| Formula | Space group | System | Method | Remark | Result | measured |
|---|---|---|---|---|---|---|
| S$_2$Sc | P$\bar{1}$ | - | r²SCAN | - | bulk modulus B 61 GPa | - |
| MoTaTi(010) surface | Cm | - | r²SCAN | - | WF 4.63 eV | - |
| NaOH·H2O | Pbca | - | HSE06 | - | calculated band gap 6.25 eV | - |
| CoFe$_3$Sc$_4$ | P4/nmm | - | r²SCAN | - | bulk modulus B 83 GPa | - |
| HoPd2Si | No. 62 | (1 0 1) surface | r²SCAN | - | WF 3.19 eV | - |
| Ba$_2$O$_6$Os | Fm$\bar{3}$m | - | PBEsol | - | elastic shear modulus 26 GPa; Young's modulus 68 GPa | - |
| PbZrO4 | P2/c | - | r²SCAN | - | elastic shear modulus 61 GPa; Young's modulus 161 GPa | - |
| Ni$_{17}$O$_{20}$Rh$_2$(11$\bar{6}$) surface | P$\bar{1}$ | on: cation | r²SCAN+U | - | E$_{ads}$(H$_2$O) on a metal or metalloid ion -1.17 eV; E$_{ads}$(NH$_3$) on a metal or metalloid ion -1.67 eV; relative energy of adsorption ΔE$_{ad}$(H$_2$O) − ΔE$_{ad}$(NH$_3$) at a surface metal or metalloid ion 0.50 eV | - |
| silver thioarsenate | Pmn2$_1$ | - | HSE06 | - | calculated min. direct gap 1.57 eV | - |
| Pd6InBBi | F-43m | - | PBEsol | - | volumetric mass density 11.61 g/cc; formation energy ΔE$_{cp}$ relative to the most competing phases 42 meV per atom; D(E$_F$) 0.55 per eV per atom | - |
| Fe2Co3Ga | P-3m1 | - | r²SCAN | - | volumetric mass density 8.67 g/cc; E$_{coh}$ per atom 4.64 eV/atom; D(E$_F$) 0.19 per eV per atom | - |
| Ba$_3$Ir$_2$O$_9$ | R$\bar{3}$m | - | r²SCAN | - | calculated band gap 0.79 eV | - |
| Ag$_2$CdGeSe$_2$Te$_2$ | C2 | - | r²SCANh | - | E$_{form}$ -0.32 eV/atom | - |
| AlBaKO$_9$Si$_3$ | P$\bar{1}$ | - | a learned potential, on a structure that the potential relaxed and DFT didn't | - | MLIP-relaxed volume (no DFT relaxation) 16.96 Å³/atom; formation energy from a machine-learning potential on its own relaxed structure without DFT relaxation -3.187 eV/atom; energy relative to competing phases from a machine-learning potential, on a geometry optimized with the potential but not with DFT 72 meV per atom | - |
| Ge$_8$Se$_{24}$Si$_3$Zr(122) surface | P1 | - | r²SCAN+rVV10 | - | E$_{surf}$ 0.55 J m-2 | - |
| La3YO3(O2)3 | P-1 | - | HSE06 | - | calculated min. direct gap 5.21 eV; calculated SOC-corrected band gap 5.09 eV; volumetric mass density 5.92 g/cc; formation energy ΔE$_{cp}$ relative to the most competing phases 95 meV per atom | - |
| copper(I) tetrabromoaluminate | Pnma | - | HSE06 | - | calculated band gap 3.98 eV | CuAlBr4 (P-42c): optical gap 4.39 eV (powder, diffuse reflectance onset) |
| MoNb$_4$O$_{13}$ | P1 | - | r²SCAN | - | volume 12.1 Å³/atom | - |
| C$_{26}$Lu$_6$Zr$_{21}$ | R$\bar{3}$m | interstitial H | r²SCAN | - | H binding energy (one added atom) 1.39 eV; effective volume of one added hydrogen atom 0.0 Å^3 | - |
| V3IrAl2 | P6/mmm | - | PBEsol | - | volume 13.8 Å³/atom | - |
| barium tin oxide(10$\bar{1}$3) surface | P6$_3$/mmc | - | r²SCAN | may be polar | E$_{surf}$ 1.47 J m-2 | - |
| Si$_{15}$Ta$_{49}$ | P1 | - | r²SCAN | - | magnetic moment 0.00 μ_B/atom | - |
| Al$_2$CuGa$_2$Ge$_8$Li$_3$N$_{16}$(010) surface | Pm | - | r²SCAN | - | E$_{surf}$ 2.39 J m-2 | - |
| B$_{11}$Hf$_7$Rh$_2$(010) surface | Cmcm | - | r²SCAN | - | E$_{ad}$ of O using r²SCAN -1.14 eV | - |